DFT results

dihafnium sulfide (Hf2S) (No. 194), biaxial ε_∥ = -2.4%, (10-10) plane by HSE -> calculated electronic band gap 0.00 eV
r-boron nitride, -1% uniaxial deformation along [11-20] by DD-RSH-CAM -> calculated electronic band gap 6.42 eV; vs experimental value: unstrained BN (3-layer polytype, R3m): optical gap 5.95 eV (8 K, micro-photoluminescence)
InGaSe3 (indium gallium selenide) (No. 9) by r²SCAN -> volume 27.5 Å³ per atom
NbPdCu4 (F-43m) by optB86b-vdW -> E_f -0.08 eV atom⁻¹
SnGe4C (P3m1) by HSEsol -> bulk modulus K 81 GPa
Sr2ZrPbO6 (strontium zirconium lead oxide) (No. 14) by SevenNet-0 (machine-learned potential) -> volume 14.8 Å³ per atom
titanium dioxide (TiO2) (No. 59) by r²SCAN -> lowest zone-center optical phonon frequency (negative if imaginary) 97.30 cm⁻¹
FeCo2In2Ga2 (Fmmm) by r²SCAN (remark: doubtful: the reference from which the result counts may be unsound) -> FeCo2In4–FeCo2Ga4 mixing energy (I4/mmm endmembers as reference) 41.92 meV atom⁻¹
dimolybdenum carbide (Mo2C) (No. 58), fixed Nb2C cell by LDA+SOC -> density of states N(E) averaged over approximately E_F ± 0.2 eV 0.658 states/eV per atom
RbHBrI (No. 6) by MS0 -> calculated electronic band gap 4.40 eV
TaNbCN (No. 44), fixed TaMoCN cell by r²SCAN -> calculated electronic band gap 0.00 eV
Hg3Zn2Te5 (I-4m2), +2.4% uniaxial strain along [001], other dimensions held by B3PW91 -> calculated direct gap E_g,dir 0.783 eV
Y-Rh-Al compound YRh3Al2 (No. 191) by PBEsol+DMFT -> largest screened d-shell local moment in the paramagnetic phase 0.037 μB, max. instantaneous d moment 1.138 μB, quasiparticle mass enhancement 1/Z 1.063
Ru-Al compound RuAl2 (No. 139), +1.5% uniaxial deformation along [001] by r²SCAN -> a 3.110 Å, cell length c 8.568 Å, density 6.213 g cm⁻³, ⟨d_NN⟩ 2.582 Å, shortest Al nearest-neighbour distance 2.582 Å, maximum distance from Al to its first-shell neighbors 3.110 Å; vs experimental value: unstrained RuAl2 (Fddd): density 6.206 g/cm³ (X-ray)
MgZn4Se5 (magnesium zinc selenide) (No. 119), under biaxial strain of -4.5% in the (001) plane, other dimensions fixed by LDA -> elastic strain energy 47.86 meV atom⁻¹, mean biaxial stress (tension positive) -8.402 GPa
Li-Nb-Rh-Tl compound LiNbRhTl (No. 216) by LDA -> calculated electronic band gap 0.73 eV